Computed values

DFT (PBE) predicts that orthorhombic AlInPSb (space group Pmm2, orthorhombic) (at 2 GPa) has a DOS within ~0.2 eV of EF of 0.361 states/eV per atom and an average vF of 9.492 10⁵ m/s.

PBE+D3(BJ) predicts that hexagonal GaTlSSe (space group P-6m2, hexagonal) (-1% uniaxial strain along [1-100]) has an average lateral strain of 0.271 %.

GW (G₀W₀@PBE) predicts that diamond cubic Si (space group Fd-3m, cubic) has a computed minimum vertical band gap of 3.203 eV. Measurements on it find a smallest direct gap of 3.35 eV (diamond, 0 K, at zone centre).

DFT (PBE) predicts that Hg2Sn2SeTe3 (space group P4/mmm) has a DOS within ~0.2 eV of EF of 0.405 states/eV per atom.

r2SCAN meta-GGA gives carrollite (Co2CuS4) (at 10 GPa) a lowest ω_opt(Γ) (< 0 if imaginary) of 151.1 cm^-1.

DFT (PBEsol) predicts that trigonal Hg2STe (space group P3m1, trigonal) (remark: without LO-TO splitting) has a highest phonon wavenumber at q = 0 (without LO–TO splitting) of 240 cm^-1.

DFT (PBE) gives Mn2Ag4GaSi (space group R-3m) a crystallographic density Dx of 8.074 g cm⁻³, a mean nearest-neighbor separation of 2.759 Å, a lattice parameter along the a axis of 4.532 Å, a c lattice constant of 22.18 Å and a ⟨dNN⟩ (Si site, 14-fold coordination) of 2.955 Å.

MEAM (force field) gives cubic AlN (space group F-43m, cubic) (+2% biaxial strain in the (111) plane) a lowest ω_opt(Γ) (< 0 if imaginary) of 763.4 cm^-1.

r2SCAN meta-GGA gives tetragonal Pt3W (space group I4/mmm, tetragonal) a volume per atom of 15.2 A^3/atom.

DFT (PBE) predicts that cubic CoW15 (space group Pm-3m, cubic) (remark: doubtful: it includes the strain energy of another functional's geometry) has an enthalpy of formation of 0.09 eV atom⁻¹.

DFT (PBEsol) predicts that monoclinic Ta6O (space group C2/m, monoclinic) (-1% biaxial strain in the (001) plane) has a DOS within ~0.2 eV of EF of 0.529 states/eV per atom, an E(ε) − E(0) of 3.675 meV per atom and a mean in-plane normal stress in the tension-positive convention of -3.535 GPa.

optB88-vdW gives SnSiO4 (space group I-4) (on the lattice of GeSiO4) an elastic stiffness c44 of 17.15 GPa.

SevenNet-l3i5 (machine-learned potential) gives SrCd2F6 (space group P-3m1) a volume per atom of 14.8 A^3/atom.

SevenNet-l3i5 (machine-learned potential) gives orthorhombic Ru3Sr2BaO9 (space group Cmmm, orthorhombic) a bulk modulus B0 of 164 GPa.

DFT (PBEsol) predicts that AgAlS2 (space group P3m1) has a volume per atom of 17.9 A^3/atom. When AgAlS2 (P3m1) is measured, the volume is 18.14 Å³/atom (diffraction).

r2SCAN meta-GGA gives monoclinic TaLaO4 (space group P2/c, monoclinic) a computed energy band gap of 4.40 eV.

DFT (PBE) predicts that triclinic Al9NbW2 (space group P-1, triclinic) has an enthalpy of formation of -0.23 eV atom⁻¹.

DFT-LDA predicts that orthorhombic AlGaNAs (space group Pmm2, orthorhombic) (+2.25% biaxial strain in the (001) plane) has a DOS within ~0.2 eV of EF of 0.132 states/eV per atom.

MACE-MPA-0 (machine-learned potential) predicts that orthorhombic LaRbOSe (space group Pmm2, orthorhombic) has a bulk modulus B0 of 30 GPa.

vdW-DF-cx gives cubic perovskite NbSrO3 (remark: without LO-TO splitting) a highest phonon wavenumber at q = 0 (without LO–TO splitting) of 627 cm^-1.

DFT (PBEsol) gives tetragonal Ni9Fe2Mn (space group P4/mmm, tetragonal) (+1% biaxial strain in the (001) plane, other dimensions held) a mean nearest-neighbor separation of 2.470 Å, a min. Mn–1NN distance of 2.496 Å and a distance from manganese to the furthest atom in its first coordination sphere of 2.509 Å.

rigid-ion Morse (force field) gives rutile SnO2 (+3% biaxial strain in the (001) plane) (remark: without LO-TO splitting) a highest phonon wavenumber at q = 0 (without LO–TO splitting) of 791 cm^-1. Measurements on unstrained SnO2 (rutile (cassiterite), P42/mnm) find a highest zone-centre phonon of 773 cm⁻¹ (Raman).

DFT-LDA gives zinc-blende CdS (space group F-43m) a Hill shear modulus of 18.35 GPa, an E_Hill of 50.51 GPa, an elastic stiffness c11 of 81.50 GPa, an elastic stiffness c12 of 61.53 GPa and an elastic stiffness c44 of 27.54 GPa. When CdS (hexagonal, P63mc) is measured, the shear modulus is 15 GPa (293 K, polycrystal average from single-crystal data) and the Young's modulus is 42 GPa (293 K, polycrystal average from single-crystal data).

revPBE predicts that Zr6AlSiC4 (space group P-6m2) has a volume per atom of 15.7 A^3/atom.